Calculated properties

## Co2PdPt5 in I4/mmm
r²SCAN+rVV10 results
volume: 14 Å³/atom

## Sc6WO12 in R-3
PET-MAD-S 1.6 (machine-learned potential) results
volume: 11 Å³/atom
measured: volume 11.66 Å³/atom (diffraction)

## TaRh2Cu in Fm-3m
HISS+SOC results
volume: 14 Å³/atom

## NbAg4 in I4/m, under biaxial strain of -3% in the (001) plane
HSE results
volume: 17 Å³/atom

## V3ZnC2 in P6_3/mmc
optB86b-vdW results
volume: 11 Å³/atom

## In2Al5As4Sb3 in R3m
DFT-LDA results
volume: 26 Å³/atom

## SnPbGe3Si3 in Pm
GGA-PBEsol results
volume: 25 Å³/atom

## BaSrCl4 in P4/nmm, superlattice with a 2 + 2 repeat
GGA-PBEsol results
volume: 29 Å³/atom

## TiPd7 in I4/mmm, under biaxial strain of +2.4% in the (100) plane
vdW-DF2 results
volume: 17 Å³/atom

## Zn3S2Te in I-4m2, +1.2% biaxial strain in the (001) plane
r²SCAN results
volume: 23 Å³/atom

## NaCaSb in F-43m
SCAN results
volume: 33 Å³/atom

## PtAl3 in Cmcm
HSE results
volume: 15 Å³/atom

## GaAlB2Sb4 in Amm2
r²SCAN results
volume: 23 Å³/atom

## MnIn in Pm-3m
HSE results
remark: not the ground state
volume: 21 Å³/atom

## LaTi2Zn4 in I4/mmm
r²SCAN results
volume: 18 Å³/atom

## In4AsP3 in Cm
PET-OMat-S (machine-learned potential) results
volume: 27 Å³/atom

## SiSH2 in Cm
DFT-LDA results
volume: 16 Å³/atom

## CdO in I4/m, uniaxially strained by +1.2% along [100]
GGA-PBEsol results
volume: 19 Å³/atom
measured: unstrained CdO (Fm-3m): volume 12.94 Å³/atom (diffraction)

## In2AlP3 in Cm
HSE results
volume: 21 Å³/atom

## InGaAl2P4 in Cm
r²SCAN results
volume: 22 Å³/atom

## Ca3Sn2PbTe6 in C2/m
GGA-PBEsol results
volume: 32 Å³/atom

## Ti2TaVC4 in P2/m
PET-OMat-S (machine-learned potential) results
volume: 10 Å³/atom

## AgCuMgSnTe4 in I-4, uniaxially strained by +2% along [001]
GGA-PBEsol results
volume: 31 Å³/atom

## Ba2Bi2S5 in C2/m
r²SCAN results
volume: 30 Å³/atom

## MgYScNi2 in I-4m2
HISS results
volume: 19 Å³/atom

## HfTe2 in P6_3mc, under biaxial strain of -2% in the (0001) plane
rev-vdW-DF2 results
volume: 30 Å³/atom

## Tl2Ga2AlAs5 in I-4m2
HISS results
volume: 25 Å³/atom

## Ba2PbGe in C2
r²SCAN results
volume: 38 Å³/atom

## VMoN2 in P312
optB88-vdW results
volume: 9 Å³/atom

## HfZr3In2 in P-3m1
optB88-vdW results
volume: 22 Å³/atom

## SrMgAgSn2 in F222
GGA-PBEsol results
volume: 26 Å³/atom

## NaAgCdPbO4 in I-4
optB86b-vdW results
volume: 17 Å³/atom